Simulation summary

Experiment gives unstrained MgSiO3 (enstatite, Pbca) a band gap of 8.8 eV (300 K, normal-incidence specular reflectance). Within DD-PBE0, magnesium metasilicate (space group P2₁/c, no. 14) (+3% biaxial strain in the (100) plane) is found to have a theoretical minimum direct band gap of 8.418 eV.
Ba2SnO4 (space group Fddd) was studied in hybrid DFT (HSE06), where its theoretical minimum direct band gap equals 4.244 eV, its reciprocal of the direction-averaged inverse hole effective mass equals 1.582 m_e and its median energy of optical excitations equals 10.28 eV.
Within SCAN, Ba3SiSe (space group Imma) is found to have a theoretical minimum direct band gap of 0.484 eV.
Ba₂GeSe₂S₂ (space group P2₁/m, no. 11) was studied in GLLB-SC, where its theoretical minimum direct band gap equals 3.317 eV.
Within PBE0, AgTlSiSe₄ (space group I4̄, no. 82) is found to have a theoretical minimum direct band gap of 2.208 eV.
RbCaLuF₆ (space group P6̄, no. 174) was studied in DFT (PBEsol), where its theoretical minimum direct band gap equals 7.104 eV.
Within mBJ, CdHgZn₆Te₈ (space group Cm, no. 8) (+3% uniaxial strain along [010]) is found to have a theoretical minimum direct band gap of 1.502 eV.
Experimentally, CuCNS (rhombohedral beta-CuCNS, R3m) has a smallest direct gap of 3.84 eV (film, UV-vis absorption). beta-CuCNS (space group R3m, no. 160) was studied in HSEsol, where its theoretical minimum direct band gap equals 3.549 eV.
CsHgTlCl6 (space group P312) was studied in HSE12s, where its theoretical minimum direct band gap equals 3.544 eV.
Measurements on unstrained K2Ti4O9 (C2/m) find a band gap of 3.54 eV (optical absorption edge). potassium tetratitanate (space group C2/m, no. 12) (+2.4% uniaxial strain along [010]) was studied in hybrid DFT (HSE06), where its theoretical minimum direct band gap equals 4.929 eV, its reciprocal of the direction-averaged inverse hole effective mass equals 4.362 m_e, its energy relative to the unstrained structure equals 4.277 meV/atom and its uniaxial normal stress (compression negative) equals 4.251 GPa.
In the lab, unstrained Ba3V2O8 (R-3m) shows a band gap of 3.8 eV (powder, diffuse reflectance). Within evGW@r²SCAN, gurimite (barium orthovanadate) (+1% biaxial strain in the (0001) plane) is found to have a theoretical minimum direct band gap of 7.391 eV.
RbKH₂S₂O₆ (space group P1, no. 1) (+1.5% uniaxial strain along [001]) was studied in hybrid DFT (HSE06), where its theoretical minimum direct band gap equals 6.510 eV, its energy relative to the unstrained structure equals 0.051 meV/atom and its uniaxial normal stress (compression negative) equals 0.282 GPa.
Within r²SCANh, C₃₄H₄₂N₆NiS₄ (space group P1̄, no. 2) (at 2 GPa) is found to have a theoretical minimum direct band gap of 1.165 eV.
ICl3 (space group P-1) (at 1.5 GPa) was studied in PBEsol+D3(BJ), where its theoretical minimum direct band gap equals 1.556 eV.
Within LC-ωPBE, Cu3AgSn2S4Se2 (space group P1) is found to have a theoretical minimum direct band gap of 5.179 eV.
Within r²SCAN0, C₅BCl₂MnO₅ (space group Fdd2, no. 43) (at 1 GPa) is found to have a theoretical minimum direct band gap of 6.057 eV.
Within TASK, Sr₃Mg₂Ag₂P₄ (space group P3̄m1, no. 164) is found to have a theoretical minimum direct band gap of 1.591 eV.
CSe2 (space group P42/mnm) (at 2 GPa) was studied in HSE06+D3, where its theoretical minimum direct band gap equals 2.574 eV.
cubic calcium metasilicate perovskite (space group Pm3̄m, no. 221) (at 3 GPa) was studied in DD-r²SCANH, where its theoretical minimum direct band gap equals 8.645 eV.
Within SG4, C₂₈H₁₆S₂ (space group P2₁/c, no. 14) (at 6 GPa) is found to have a theoretical minimum direct band gap of 1.781 eV.
Within HSE06+D3, C6H11NSe5 (space group P1) (at 4 GPa) is found to have a theoretical minimum direct band gap of 2.153 eV.
Sr₄Pb₃O₁₀ (space group I4/mmm, no. 139) (on the lattice of Sr4Sn3O10) was studied in hybrid DFT (HSE06), where its theoretical minimum direct band gap equals 2.666 eV.
chalcopyrite CuBSe₂ (-1.5% biaxial strain in the (001) plane) was studied in hybrid DFT (HSE06), where its theoretical minimum direct band gap equals 2.531 eV, its median energy of optical excitations equals 6.329 eV, its energy relative to the unstrained structure equals 3.898 meV/atom and its direction-averaged in-plane stress σip (positive for tension) equals -2.117 GPa.
C₅H₅ClIN (space group P2₁/m, no. 11) was studied in HSE06+D3, where its theoretical minimum direct band gap equals 3.109 eV.